DFT results

We ran mBEEF on Al2As3In3Sb2 (space group Imm2) and found that its ΔHf is -0.33 eV/atom. When LiNbOsSn (space group F-43m) is calculated with DFT (r2SCAN), the ΔHf is -0.36 eV/atom. We ran DFT (r2SCAN) on Li2MgSiTe4 (space group I-42m) and found that its ΔHf is -0.75 eV/atom. When CSnY2 (space group P6_3/mmc) is calculated with DFT (r2SCAN), the ΔHf is -0.72 eV/atom. When As2CsO8Ta (space group C2/m) is calculated with DFT (r2SCAN), the ΔHf is -2.04 eV/atom. We ran hybrid DFT (HSE06) on BiCdPb3 (space group P2_1/m) and found that its ΔHf is 0.04 eV/atom. When Al3AsS3 (space group Cm) is calculated with DFT-LDA (remark: doubtful: it includes the strain energy of another functional's geometry), the ΔHf is -0.93 eV/atom. When μ-phase Ni6Ta7 is calculated with PET-OMat-S (machine-learned potential), the ΔHf is -0.27 eV/atom. We ran PET-OMat-S (machine-learned potential) on CoGePt3Si3 (space group Pm) and found that its ΔHf is -0.57 eV/atom. We ran DFT-LDA on fluorite-type platinum dialuminide and found that its ΔHf is -0.89 eV/atom. As measured, it has a formation enthalpy of -252 kJ/mol (quoted from the de Boer and Pretorius compilations). We ran DFT (PBEsol) on Ti5Pt4Au (space group P4/mmm) and found that its ΔHf is -0.83 eV/atom. We ran PET-OMat-S (machine-learned potential) on Na3NbSe2Te2 (space group Fmm2) and found that its ΔHf is -0.81 eV/atom. When Nb2Ni (space group Cmmm) (atomic ordering with Cmmm symmetry) is calculated with hybrid DFT (HSE06) (remark: doubtful: it includes the strain energy of another functional's geometry), the ΔHf is 0.05 eV/atom. When Al2Pt3Rh3 (space group Pmmm) is calculated with DFT (PBEsol), the ΔHf is -0.59 eV/atom. When Ag4F2S (space group I4/mmm) is calculated with r²SCAN+D3(BJ), the ΔHf is -0.65 eV/atom. When Ag5Pd5Sn2 (space group Pmmm) (Pmmm order with 33% unlike pairs) is calculated with DFT (PBEsol), the ΔHf is -0.21 eV/atom.